Q: What does WC give for the (010) surface of Au2AgIn2 (Pmmn) (9.3 Å film)?
A: The electron work function is 4.2 eV.

Q: What does r²SCAN+D3(BJ)-ATM give for the (100) surface of La4Sn2O (I4/mmm) (9.6 Å film)?
A: The electron work function is 2.8 eV.

Q: What does r²SCAN give for a Bi-on-Te substitution in cubic Ag3VTe4 (#215) (1 in 16)?
A: The calculated widest gap in the density of states around EF is 0.420 eV and the calculated energy gap between occupied and unoccupied states is 0.000 eV.

Task: estimate the r²SCAN result for neutral antisite Zr on the Hf sublattice in monoclinic Hf2ZrW3C6 (#12) (24-atom cell).
Answer: average nearest-neighbor outward relaxation at the defect site 0.016 Å and largest atomic shift in the host crystal 0.019 Å

Task: estimate the HSE06 result for orthorhombic In5Al (#65) (remark: doubtful).
Answer: density of states N(E) averaged over approximately EF ± 0.4 eV 0.423 states/eV per atom

Task: estimate the HSE06 result for neutral antisite Ta on the Zr sublattice in monoclinic ZrTa2C3 (#15) (36-atom cell, from the pure elements) (remark: doubtful: it includes the strain energy of another functional's geometry).
Answer: formation energy 0.8 eV

Task: estimate the BEEF-vdW result for a Sn-on-Si substitution in trigonal Fe2Si (#164) (1 in 12).
Answer: density of states N(E) averaged over approximately EF ± 0.4 eV 0.669 states/eV per atom, spin polarization near EF 25.13 %, net spin magnetisation per cell 24.34 μ_B and largest on-site spin moment 2.560 μ_B

Q: What does PBEsol give for a neutral Sr vacancy (site 2 of 2) in Sr2CaPbSe4 (P2/m) (32-atom cell, from the pure elements)?
A: The formation energy is 6.4 eV.

Task: estimate the r²SCAN result for Al2S2Se (I41md).
Answer: calculated bandgap energy 3.4 eV

Task: estimate the LAK result for a neutral Ge vacancy in hexagonal Ti3Ta2Ge3 (#193) (32-atom cell).
Answer: density of states N(E) averaged over approximately EF ± 0.4 eV 0.630 states/eV per atom

Q: What does TASK give for a film with its surfaces parallel to the (100) planes of SrAl2Te4 (about 12 Å thick (on the ordered crystal's own axes), with Se for the outermost Te)?
A: The calculated lowest direct band-gap energy E_dir is 3.362 eV.

Task: estimate the HSE06 result for the (001) surface of Pt4In (Imma) (13.9 Å film).
Answer: density of states N(E) averaged over approximately EF ± 0.2 eV 0.488 states/eV per atom

Q: What does r²SCAN give for neutral H in an interstitial position in tetragonal WPt6Ni (#123) (32-atom cell, from the pure elements)?
A: The formation energy is 0.5 eV.

Q: What does HISS give for a Ru-on-Pt substitution in 1T-PtS2 (1 in 9) (remark: doubtful: the moment doesn't fit the electron count, so bands are partly filled on this k-mesh)?
A: The calculated widest gap in the density of states around EF is 0.736 eV, the calculated energy gap between occupied and unoccupied states is 0.000 eV, the net spin magnetisation per cell is 1 μ_B and the largest on-site spin moment is 0.749 μ_B.
Experiment gives undoped PtS2 (P-3m1) a band gap of 0.7 eV (powder, quoted from Hulliger).

Task: estimate the r²SCAN result for Sn substituting for C in MnCO3 (P2/c) (1 in 6) (remark: not the ground state).
Answer: average distance from the dopant site to its 3 nearest neighbors 1.947 Å and volumetric strain based on volume per atom 4.827 %

Task: estimate the HSE06 result for the (11-20) surface of MgZnIn (P-6m2) (13.9 Å film).
Answer: density of states N(E) averaged over approximately EF ± 0.2 eV 0.355 states/eV per atom